an estimate of Ce³⁺'s light (PBEsol ΔSCF and a learned potential's force constants, scaled to measurement) gives Gd2O2(CO3) (Pnma, orthorhombic) an estimated energy of Ce³⁺'s 5d-4f emission of 3.10 eV.
an estimate of Ce³⁺'s light (r²SCAN+U ΔSCF and a learned potential's force constants, scaled to measurement) predicts that CaAlBO4 (Pnma) has an estimated energy of Ce³⁺'s 5d-4f emission of 3.22 eV.